First-principles data

DFT-PBEsol predicts that SnMg2O4 (C2/m, monoclinic) has a V/N of 11.4 Å³ per atom.

PET-OMat-S (machine-learned potential) predicts that ZnMgSSe (P63mc, hexagonal) has a V/N of 23.4 Å³ per atom.

SevenNet-0 (machine-learned potential) predicts that NiGe2 (C2/m) has a V/N of 15.4 Å³ per atom.

HSEsol predicts that ZnCdSr2O2S2 (P3m1, trigonal) has a V/N of 19.8 Å³ per atom.

DFT-PBEsol predicts that Zr2SrBaO6 (R3m, rhombohedral) (at 20 GPa) has a V/N of 13.0 Å³ per atom.

PET-MAD-S 1.6 (machine-learned potential) predicts that WCaO4 (P2/c, monoclinic) has a V/N of 12.6 Å³ per atom. Experimentally, WCaO4 (I41/a) has a volume of 13.04 Å³/atom (298 K, diffraction).

PET-OMAD-S (machine-learned potential) predicts that Sc2YLa3O6 (C2/m, monoclinic) (+0.5% uniaxial strain along [001]) has a V/N of 20.0 Å³ per atom.

rev-vdW-DF2 predicts that VMoTe4 (P-3m1, trigonal) (-2% biaxial strain in the (0001) plane) has a V/N of 24.6 Å³ per atom.

DFT-PBEsol predicts that NbTaO5 (Pmc21, orthorhombic) has a V/N of 17.3 Å³ per atom.

DFT-PBEsol gives ZrNi2Sn (P63/mmc) a V/N of 15.6 Å³ per atom. When ZrNi2Sn (Fm-3m) is measured, the volume is 15.45 Å³/atom (diffraction).

CHGNet 0.3.0 (machine-learned potential) predicts that Heusler Fe2MnSi (+1% biaxial strain in the (001) plane) has a V/N of 10.9 Å³ per atom. As measured, unstrained Fe2MnSi (Fm-3m) has a volume of 10.92 Å³/atom (diffraction).

DFT-r2SCAN gives NiCo2Zr3Si3 (P3m1, trigonal) a V/N of 16.5 Å³ per atom.

PET-OMat-S (machine-learned potential) predicts that FeMgLiO3 (Imm2, orthorhombic) (+0.75% uniaxial strain along [001]) has a V/N of 9.4 Å³ per atom.

DFT-PBEsol gives HgAg3Ti4Zr4 (I4mm, tetragonal) a V/N of 18.8 Å³ per atom.

rVV10 predicts that C10H9N3 (P-1, triclinic) has a V/N of 9.7 Å³ per atom. When it is measured, the volume is 10.40 Å³/atom (200 K, diffraction).

DFT-HSE06 predicts that CuAgLi5 (Imm2, orthorhombic) (remark: doubtful: it relaxed to a cell whose proportions differ from the given one's by over 8%) has a V/N of 16.3 Å³ per atom.

r2SCAN+D3(BJ) gives Ti2ZrHfS4Se4 (C2/m, monoclinic) (at 4 GPa) a V/N of 20.4 Å³ per atom.

r2SCAN+D3(BJ)-ATM gives AuHf3N (Pm-3m, cubic) (-1% biaxial strain in the (110) plane) a V/N of 16.6 Å³ per atom.

DFT-r2SCAN gives sigma-Ni2P2O7 (remark: not the ground state) a V/N of 10.3 Å³ per atom. When it is measured, the volume is 10.68 Å³/atom (diffraction).

rev-vdW-DF2 gives MoAg2Br6 (R-3, rhombohedral) a V/N of 26.9 Å³ per atom.

AM05 gives Ir3Cr (Pm-3m, cubic) a V/N of 13.4 Å³ per atom.

HSE06+D3(BJ) gives C3H5AuClN (P21/m, monoclinic) (at 2 GPa) a V/N of 10.8 Å³ per atom.

DFT-r2SCAN predicts that AlInZn3Se6 (R3, rhombohedral) (+3% biaxial strain in the (0001) plane) has a V/N of 25.9 Å³ per atom.

DFT-PBEsol gives Pd3Ni2Ru4 (Immm, orthorhombic) a V/N of 13.1 Å³ per atom.

CHGNet 0.3.0 (machine-learned potential) predicts that Sn8AuPt3 (R-3, rhombohedral) (at 4.5 GPa) has a V/N of 22.7 Å³ per atom.

DFT-PBEsol gives Y10CdAg (Cmmm) a V/N of 28.7 Å³ per atom.

SevenNet-0 (machine-learned potential) predicts that Co3Pt5 (Pmm2) has a V/N of 14.3 Å³ per atom.

DFT-PBEsol predicts that Zn2PN3 (Cmc21, orthorhombic) has a V/N of 10.4 Å³ per atom.

rev-vdW-DF2 predicts that ScCu3P2 (P-3m1) has a V/N of 13.9 Å³ per atom.

rVV10 predicts that Mo2WS2Se2Te2 (P3m1, trigonal) (-2% biaxial strain in the (0001) plane) has a V/N of 21.9 Å³ per atom.

r2SCAN+rVV10 predicts that Mo2SSe3 (P1, triclinic) has a V/N of 20.9 Å³ per atom.

MACE-MPA-0 (machine-learned potential) gives ZnBeTe2 (Pm, monoclinic) (Pm order with 50% unlike pairs) a V/N of 26.4 Å³ per atom.